At the r²SCAN level, Ti$_{13}$O$_{22}$ in #64 shows a calculated density of 4.01 g/cm³, an energy above the lowest-energy combination of other phases of 28 meV/atom, a cohesive energy of 6.74 eV/atom and a DOS at E$_{F}$ of 0.21 per eV per atom.

According to r²SCAN, olivine-type NaSmGeO$_{4}$ has a compression modulus of 90 GPa.

At the RPA, on RPBE's structures level, the (010) surface of CrB-type ThRu shows a RPA adsorption energy of CO of -1.60 eV.

According to r²SCAN, Ba$_{3}$Ga$_{2}$O$_{6}$ in #14 has a net spin moment of 0.0 Bohr magnetons per atom.

According to r²SCAN+rVV10, Ge$_{2}$Te$_{2}$Se in #36 has a calculated density of 6.07 g/cm³, an energy above the lowest-energy combination of other phases of 77 meV/atom, a cohesive energy of 3.20 eV/atom and a DOS at E$_{F}$ of 0.45 per eV per atom.

At the r²SCAN level, the (201) surface of ErMnGe in Pnma shows a vacuum work function of 3.6 eV.

According to r²SCAN, Zr$_{5}$Ga$_{2}$C$_{3}$ in #166 has a calculated density of 6.46 g/cm³, an energy above the lowest-energy combination of other phases of 16 meV/atom, a cohesive energy of 6.58 eV/atom and a DOS at E$_{F}$ of 0.26 per eV per atom.

According to r²SCAN, Ca$_{3}$Ru$_{2}$O$_{7}$ in #139 has a calculated density of 4.91 g/cm³, an energy above the lowest-energy combination of other phases of 95 meV/atom, a cohesive energy of 5.40 eV/atom and a DOS at E$_{F}$ of 0.16 per eV per atom.

According to r²SCAN, Mg4ZrN4 in P-1 has a calculated density of 3.53 g/cm³, an energy above the lowest-energy combination of other phases of 115 meV/atom and a cohesive energy of 4.63 eV/atom.

At the r²SCAN level, NaDyW2O8 in I-4 shows an average volume per atom of 13 Å3/atom.

At the r²SCAN+rVV10 level, the (103) surface of MgBeSe2 in I-42d shows a specific surface energy of 0.8 J/m2.

At the r²SCAN+rVV10 level, Bi5Ir2O12 in C2/m shows a calculated density of 9.91 g/cm³, an energy above the lowest-energy combination of other phases of 54 meV/atom, a cohesive energy of 4.44 eV/atom and a DOS at E$_{F}$ of 0.24 per eV per atom.

At the r²SCAN level, Tb2Pd5Ge2 in C2/m shows a shear modulus G of 46 GPa and a tensile modulus of 123 GPa.

At the r²SCAN level, Rb$_{2}$TiTe$_{3}$O$_{12}$ in #166 shows a compression modulus of 126 GPa.

At the an estimate of Ce³⁺'s light (r²SCAN+U ΔSCF and a learned potential's force constants, scaled to measurement) level, Y$_{2}$Si$_{3}$O$_{3}$N$_{4}$ in #113 shows an est. Ce(III) 5d-to-4f transition energy in emission of 2.58 eV.

At the vdW-DF3-opt2 level, Th$_{2}$PI$_{2}$ in #164 shows a formation enthalpy of -1.4 eV/atom.